Task: estimate the r2SCAN result for Hf7Rh2B10 (Cmmm, #65).
Answer: mean atomic volume 11.4 Å³/atom

Task: estimate the r2SCAN result for PbMg2O4 (P21/c).
Answer: mean atomic volume 12.0 Å³/atom

Q: What does r2SCAN give for MoSi63 (P-43m, #215)?
A: The mean atomic volume is 20.3 Å³/atom.

Task: estimate the r2SCAN result for Na2Y2B2TeO10 (P2_1/c, #14).
Answer: mean atomic volume 12.1 Å³/atom
When it is measured, the volume is 12.00 Å³/atom (293 K, diffraction).